Computed values

- Ag2BeSnTe4 in I-4: r²SCAN+rVV10 bulk elastic modulus 49 GPa
- W2GaC in P63/mmc: r²SCAN volumetric mass density 14.09 g/cc, energy relative to competing phases 225 meV/atom, cohesive energy of the solid 6.49 eV per atom, density of states at the Fermi energy 0.49 per eV per atom
- Y2W2O7 in I41/a: r²SCAN+U volumetric mass density 7.95 g/cc, energy relative to competing phases 46 meV/atom
- Mg2GeO4 (magnesium orthogermanate) in Fd-3m, temperature: 300, grain: 20: Boltzmann equation in PBEsol isotropic average of κ_ph at T = 300 K from the Peierls-Boltzmann equation at the PBEsol level 30.90 W/(m K), lattice thermal conductivity along the least conductive direction at 300 K (BTE, PBEsol) 30.90 W/(m K), κ_L,max/κ_L,min at 300 K from the PBEsol phonon BTE 1.00, mean frequency-normalised phonon broadening at 300 K from Boltzmann transport with the PBEsol functional 0.83 %, interband tunnelling share of κ_lat at 300 K (Boltzmann equation, PBEsol functional) 2.11 %, average lattice thermal conductivity for a grain size of 20 nm at 300 K (BTE, PBEsol) 8.61 W/(m K)
- Y3Au7Ga4 in C2/m: r²SCAN with the coupling to phonons γ (r2SCAN) 24.36 mJ/(mol K²)
- spinel CdAl2O4 in Fd-3m: HSE06, with r²SCAN's spin-orbit correction computed photodiode band gap 4.48 eV
- SiTe (silicon monotelluride) in Pnma: HSE06, on the structure from r²SCAN+D4 ε_∞ (HSE06) 17.37
- Li2TiTeO6 in Pnn2: HSE06 computed bandgap energy 4.2 eV [experimental value: band gap 3.67 eV]
- SrLaFeSnO6 in Pc: r²SCAN+U E_f -2.7 eV per atom
- Ba2UN3 in Cmme: r²SCAN V/N 21 A^3/atom
- ScCo3C in Pm-3m: r²SCAN maximum atomic magnetic moment μ_max 1.25 μB, saturation magnetisation μ_0M_s 0.67 T, unsigned degree of spin polarisation at E_F 28 %, lowest energy among non-FM spin configurations, referenced to FM 23 meV per magnetic atom
- B-niobium(V) oxide in C2/c: HSE06 computed lowest direct bandgap 4.27 eV, computed band gap in the presence of spin-orbit coupling 4.11 eV, volumetric mass density 5.24 g/cc, energy relative to competing phases 20 meV/atom [experimental value: density 5.29 g/cm³ (B, X-ray); Nb2O5 (U3O8 type): band gap 3.3 eV; Nb2O5 (orthorhombic, Pbam): band gap 3.5 eV]
- La4As3S in Cmmm: r²SCAN+rVV10 elastic shear modulus 45 GPa, Young's modulus E 113 GPa
- Zr6CoGa2 in P-62m: r²SCAN bandwidth of hyperbolic dispersion 0.00 eV, chroma C* 1, CIELAB lightness 78, CIELAB a* 1, b* component in CIE L*a*b* color space 1, smallest principal value of ħω_p 2.31 eV
- Na4TiO4 (sodium orthotitanate) in P-1: HSE06 computed lowest direct bandgap 4.98 eV, volumetric mass density 2.68 g/cc, energy relative to competing phases -63 meV/atom
- Nb6Ni16Si7 in Fm-3m, (511) surface, no spin: r²SCAN surface formation energy 2.8 J m-2